Simulation summary

CoGa<sub>3</sub>Mg<sub>2</sub> (No. 63)
functional: r2SCAN
volume: 16 Å³ per atom

Sc<sub>4</sub>C<sub>2</sub>PH (No. 63)
functional: r2SCAN
volume: 14 Å³ per atom

AlCr<sub>3</sub>S<sub>8</sub>V (No. 160)
functional: r2SCAN
volume: 18 Å³ per atom

MgFe2CoC (P4/mmm)
functional: r2SCAN
volume: 12 Å³ per atom

Ga<sub>3</sub>Mg<sub>6</sub>Sr<sub>2</sub> (No. 189)
functional: r2SCAN
volume: 26 Å³ per atom

F<sub>6</sub>FrK<sub>5</sub> (No. 12)
functional: r2SCAN
volume: 21 Å³ per atom

ordered Na<sub>0.25</sub>Li<sub>0.75</sub>PaO<sub>3</sub> (No. 204)
functional: r2SCAN
volume: 14 Å³ per atom

Bi<sub>12</sub>CaNi<sub>4</sub> (No. 204)
functional: r2SCAN+rVV10
volume: 26 Å³ per atom

In<sub>2</sub>Nb<sub>2</sub>S<sub>6</sub>Ta (No. 155)
functional: r2SCAN+rVV10
volume: 22 Å³ per atom

Au<sub>4</sub>Ba<sub>2</sub>BiSn<sub>3</sub> (No. 115)
functional: r2SCAN
volume: 27 Å³ per atom

As<sub>23</sub>Cu<sub>44</sub>Sr<sub>7</sub> (No. 225)
functional: r2SCAN
volume: 16 Å³ per atom
experimental value: volume = 15.87 Å³/atom (295 K, diffraction)

CuO<sub>8</sub>Pt<sub>3</sub> (No. 166)
functional: r2SCAN+U+rVV10
volume: 12 Å³ per atom

O<sub>9</sub>Sb<sub>2</sub>Te<sub>2</sub> (No. 14)
functional: r2SCAN
volume: 14 Å³ per atom

La<sub>6</sub>ScZn<sub>2</sub> (No. 12)
functional: r2SCAN
volume: 31 Å³ per atom

AlHgSr (No. 44)
functional: r2SCAN
volume: 26 Å³ per atom

BMgPt<sub>2</sub> (No. 180)
functional: r2SCAN
volume: 15 Å³ per atom

La3RhIn3Pb2 (P-62m)
functional: r2SCAN
volume: 28 Å³ per atom

Cr<sub>3</sub>Cu<sub>2</sub>NbS<sub>8</sub> (No. 17)
functional: r2SCAN
volume: 18 Å³ per atom

Dy2AuAl6Si4 (R-3m)
functional: r2SCAN
volume: 20 Å³ per atom
experimental value: volume = 19.61 Å³/atom (293 K, diffraction)

As<sub>4</sub>Mn<sub>6</sub>Y (No. 187)
functional: r2SCAN
volume: 17 Å³ per atom

La2IrZn (Amm2)
functional: r2SCAN
volume: 26 Å³ per atom

BiCa<sub>2</sub>Ge<sub>2</sub> (No. 65)
functional: r2SCAN+rVV10
volume: 26 Å³ per atom

Bi<sub>3</sub>SbTi<sub>2</sub> (No. 42)
functional: r2SCAN
volume: 24 Å³ per atom

C16H11F3O (P-1)
functional: r2SCAN+rVV10
volume: 10 Å³ per atom

Cl<sub>6</sub>Cs<sub>2</sub>KLa (No. 14)
functional: r2SCAN+rVV10
volume: 36 Å³ per atom

Ca<sub>2</sub>H<sub>8</sub>Hf (No. 44)
functional: r2SCAN
volume: 9 Å³ per atom

Ba2Fe2O5 (C2/c)
functional: r2SCAN+U
volume: 16 Å³ per atom

V6MoCr (Cmmm)
functional: r2SCAN
volume: 13 Å³ per atom

Ag4HgF12 (Immm)
functional: r2SCAN
volume: 16 Å³ per atom

AlPt<sub>2</sub>Y<sub>6</sub> (No. 71)
functional: r2SCAN
volume: 26 Å³ per atom

IrLa<sub>2</sub>P<sub>4</sub>Rh<sub>3</sub> (No. 115)
functional: r2SCAN
volume: 17 Å³ per atom

Ti4IrAu (P4/mmm)
functional: r2SCAN
volume: 16 Å³ per atom